DFT results

formula, space group, system, measured, functional, remark, result
chalcopyrite CuBSe2, I-42d, +0.5% biaxial strain in the (001) plane, -, PBEsol, -, "energy relative to the unstrained cell 0.367 meV/atom; mean in-plane stress, positive in tension 0.706 GPa"
MgK2C2O6, R-3m, -, -, r2SCAN, -, volume 11.9 Å³ per atom
FeIrSrGe2, I-4m2, -, -, BEEF-vdW, doubtful, volume 19.0 Å³ per atom
AuRb3I2, I4/mmm, -, -, PBEsol, -, elastic constant C13 2.72 GPa; elastic constant C33 27.15 GPa; elastic constant C44 2.67 GPa; Poisson's ratio (Hill average) 0.295; longitudinal speed of sound in a polycrystal 2.055 km/s; transverse speed of sound in a polycrystal 1.108 km/s
Ga2AlN2As, Imm2, -, -, HSE06, -, density of states within about 0.2 eV of the Fermi level 0.013 states/eV per atom
rock salt PbTe, Fm-3m, [110] axis strained uniaxially by +2.25%, "unstrained PbTe (Fm-3m): volume 33.61 Å³/atom (298 K, diffraction)", PET-OMat-S (machine-learned potential), -, volume 35.7 Å³ per atom
Ca2TiO4, I4/mmm, -, -, PBEsol, -, elastic constant C33 283.9 GPa; elastic constant C44 81.41 GPa; Poisson's ratio (Hill average) 0.260; longitudinal speed of sound in a polycrystal 8.493 km/s; transverse speed of sound in a polycrystal 4.839 km/s; elastic Debye temperature 694.7 K
ordered Ge0.5Si0.5C, P-6m2, external pressure of 1.5 GPa, -, rev-vdW-DF2, -, volume 14.3 Å³ per atom
ZnHfO3, R3c, +0.75% uniaxial strain along [1-100], -, HSE06, -, calculated band gap 5.34 eV
GaMn2B6, R-3m, lattice fixed to that of Al2GaB6, -, PBEsol, -, lowest optical phonon at the zone centre (negative if imaginary) 100.4 cm⁻¹
Ga2NiRh3, P-3m1, -, -, rMS-RPBEl, -, magnetic moment 0.29 μB per atom
AuBaAs, P-6m2, -, -, r2SCAN, -, calculated band gap 0.00 eV